cadmium mercury iodide (CdHg$_3$I$_8$) [P$\bar{4}$2m, tetragonal] | PBE+D3(BJ) | lattice constant a: 6.231 Å | lattice constant c: 12.43 Å | density: 5.950 g/cm³ | mean distance to the nearest neighbour: 2.828 Å
HZO (HfZrO$_4$) [P$\bar{4}$m2, tetragonal], [001] axis strained uniaxially by +0.8% | DFT-PBEsol | lattice constant a: 3.566 Å | lattice constant c: 5.195 Å | density: 8.387 g/cm³ | mean distance to the nearest neighbour: 2.064 Å | shortest distance from O to its first shell of neighbours: 2.058 Å | longest distance from O to its first shell of neighbours: 2.069 Å
indium vanadium germanide (InVGe$_2$) [R3m, rhombohedral] | DFT-PBEsol | lattice constant a: 3.351 Å | lattice constant c: 22.88 Å | density: 6.962 g/cm³ | mean distance to the nearest neighbour: 2.572 Å
platinum telluride (PtTe) [R$\bar{3}$m, rhombohedral], under biaxial strain of +2% in the (0001) plane | PBE+D3(BJ) | lattice constant a: 4.042 Å | lattice constant c: 19.11 Å | density: 11.89 g/cm³ | mean distance to the nearest neighbour: 2.620 Å | shortest distance from Te to its first shell of neighbours: 2.620 Å | longest distance from Te to its first shell of neighbours: 2.620 Å [measured: unstrained PtTe (R-3m): a = 3.963, c = 19.98 Å (diffraction)]
FeB-type titanium monosilicide | DFT (LDA) | lattice constant a: 6.410 Å | lattice constant b: 3.596 Å | lattice constant c: 4.930 Å | density: 4.438 g/cm³ | mean distance to the nearest neighbour: 2.452 Å | shortest distance from Ti to its first shell of neighbours: 2.525 Å [measured: a = 6.55, b = 3.64, c = 4.99 Å (published cell of synthetic TiSi, on the paper's own axes), density = 4.34 g/cm³ (orthorhombic, printed as specific gravity)]
Nb$_2$AsP [Pc, monoclinic], [010] axis strained uniaxially by +1% | DFT-PBE | lattice constant a: 4.822 Å | lattice constant b: 4.868 Å | lattice constant c: 6.246 Å | density: 7.161 g/cm³ | mean distance to the nearest neighbour: 2.566 Å | shortest distance from P to its first shell of neighbours: 2.558 Å
TiSSe, atomically thin sheet, uniaxial strain of +1.2% in the sheet plane, transverse to the shortest primitive vector | DFT-PBEsol | lattice constant a: 3.393 Å | lattice constant b: 5.987 Å | mean distance to the nearest neighbour: 2.437 Å | height between the outermost atoms: 3.137 Å | shortest distance from Ti to its first shell of neighbours: 2.382 Å | longest distance from Ti to its first shell of neighbours: 2.551 Å
NiAs-type chromium antimonide, spin-unpolarized | DFT-PBEsol | lattice constant a: 4.137 Å | lattice constant c: 4.849 Å | density: 8.029 g/cm³ | mean distance to the nearest neighbour: 2.551 Å [measured: CrSb (NiAs type, P63/mmc): a = 4.108, c = 5.44 Å; CrSb (P63/mmc): density = 7.11 g/cm³]
zirconium indium sulfide (Zr$_2$InS$_3$) [P$\bar{3}$m1, trigonal], at a pressure of 1 GPa | DFT-PBE | lattice constant a: 3.661 Å | lattice constant c: 11.15 Å | density: 5.047 g/cm³ | mean distance to the nearest neighbour: 2.707 Å | shortest distance from In to its first shell of neighbours: 3.353 Å | longest distance from In to its first shell of neighbours: 3.661 Å
Ga$_7$PAs$_6$ [R3m, rhombohedral], under biaxial strain of -1.2% in the (0001) plane | DFT-PBE | lattice constant a: 3.992 Å | lattice constant c: 69.61 Å | density: 5.024 g/cm³ | mean distance to the nearest neighbour: 2.447 Å | shortest distance from Ga to its first shell of neighbours: 2.388 Å | longest distance from Ga to its first shell of neighbours: 2.489 Å
TiSiC2 [P3m1], P3m1 order with 25% unlike pairs | DFT-PBE | lattice constant a: 3.212 Å | lattice constant c: 10.60 Å | density: 3.507 g/cm³ | mean distance to the nearest neighbour: 1.942 Å
MnTe [P63/mmc], +1% biaxial strain in the (11-20) plane | DFT-PBEsol | lattice constant a: 3.995 Å | density: 7.075 g/cm³ | mean distance to the nearest neighbour: 2.773 Å | shortest distance from Mn to its first shell of neighbours: 2.773 Å | strain normal to the (11-20) plane: -0.617 % [measured: unstrained MnTe (NiAs type, P63/mmc): a = 4.132, c = 6.712 Å; unstrained MnTe (hexagonal, P63/mmc): density = 6 g/cm³ (298 K)]
niobium manganese silicide (NbMnSi) [P$\bar{6}$2m, hexagonal] | DFT-PBEsol | lattice constant a: 6.365 Å | lattice constant c: 3.436 Å | density: 7.270 g/cm³ | mean distance to the nearest neighbour: 2.436 Å | shortest distance from Nb to its first shell of neighbours: 2.579 Å | longest distance from Nb to its first shell of neighbours: 2.852 Å [measured: a = 6.416, c = 3.553 Å (diffraction)]
SiGeC$_{14}$ [Imm2, orthorhombic], under biaxial strain of -0.75% in the (100) plane | DFT-PBE | lattice constant a: 5.388 Å | lattice constant b: 5.417 Å | lattice constant c: 7.709 Å | density: 3.969 g/cm³ | mean distance to the nearest neighbour: 1.593 Å | shortest distance from Si to its first shell of neighbours: 1.748 Å
HfSnO4 [P4/mmm], at 4 GPa | DFT-r2SCAN | lattice constant a: 3.559 Å | lattice constant c: 5.034 Å | density: 9.408 g/cm³ | mean distance to the nearest neighbour: 2.178 Å | shortest distance from Hf to its first shell of neighbours: 2.177 Å | longest distance from Hf to its first shell of neighbours: 2.177 Å
chalcopyrite magnesium silicon nitride, under biaxial strain of +0.75% in the (001) plane | DFT-PBE | lattice constant a: 4.658 Å | lattice constant c: 7.985 Å | density: 3.082 g/cm³ | mean distance to the nearest neighbour: 1.852 Å | shortest distance from N to its first shell of neighbours: 1.764 Å | longest distance from N to its first shell of neighbours: 1.764 Å [measured: unstrained MgSiN2 (Pna21): density = 3140 kg/m³ (ceramic, 300 K)]
TaC [P3m1], at 4.5 GPa | DFT-PBE | lattice constant a: 3.451 Å | density: 11.61 g/cm³ | mean distance to the nearest neighbour: 2.070 Å | mean distance from the Ta site to its 4 nearest neighbours: 2.079 Å [measured: TaC (NaCl type, Fm-3m) at ambient pressure: density = 14.5 g/cm³ (X-ray density)]
manganese aluminum gallium carbide (Mn$_6$AlGaC$_2$) [Fm$\bar{3}$m, cubic] | DFT-PBE | lattice constant a: 7.623 Å | density: 6.753 g/cm³ | mean distance to the nearest neighbour: 2.064 Å | shortest distance from Al to its first shell of neighbours: 2.695 Å | longest distance from Al to its first shell of neighbours: 2.695 Å
C [Fd-3m], at 8 GPa | DFT-PBEsol | lattice constant a: 3.535 Å | density: 3.613 g/cm³ | mean distance to the nearest neighbour: 1.531 Å | mean distance from the C site to its 4 nearest neighbours: 1.531 Å [measured: C (cubic, Fd-3m) at ambient pressure: density = 3.51 g/cm³; C (diamond, Fd-3m) at ambient pressure: a = 3.567 Å (natural diamond)]
WSO$_6$ [P4/mmm, tetragonal], at a pressure of 3 GPa | DFT-PBEsol | lattice constant a: 3.688 Å | lattice constant c: 6.985 Å | density: 5.450 g/cm³ | mean distance to the nearest neighbour: 1.752 Å | mean distance from the S site to its 6 nearest neighbours: 1.762 Å
lithium nickel copper oxide (Li$_2$NiCuO$_4$) [I$\bar{4}$m2, tetragonal] | DFT-PBEsol | lattice constant a: 3.989 Å | lattice constant c: 8.263 Å | density: 5.054 g/cm³ | mean distance to the nearest neighbour: 1.916 Å | shortest distance from Ni to another atom: 1.862 Å
GeSc$_2$SeTe$_3$ [Imm2, orthorhombic], [001] axis strained uniaxially by +0.75% | DFT-PBEsol | lattice constant a: 5.705 Å | lattice constant b: 5.797 Å | lattice constant c: 11.31 Å | density: 5.544 g/cm³ | mean distance to the nearest neighbour: 2.756 Å | shortest distance from Ge to its first shell of neighbours: 2.582 Å
Cd$_2$SeS [P$\bar{4}$m2, tetragonal], under biaxial strain of +0.75% in the (001) plane | DFT-PBE | lattice constant a: 4.309 Å | lattice constant c: 5.986 Å | density: 5.017 g/cm³ | mean distance to the nearest neighbour: 2.603 Å | shortest distance from Se to its first shell of neighbours: 2.665 Å | longest distance from Se to its first shell of neighbours: 2.665 Å
HfTiGe$_2$Si$_2$ [C2, monoclinic], under biaxial strain of +1.2% in the (001) plane | DFT-PBEsol | lattice constant a: 5.054 Å | lattice constant b: 8.627 Å | lattice constant c: 5.060 Å | density: 7.432 g/cm³ | mean distance to the nearest neighbour: 2.620 Å | shortest distance from Si to its first shell of neighbours: 2.611 Å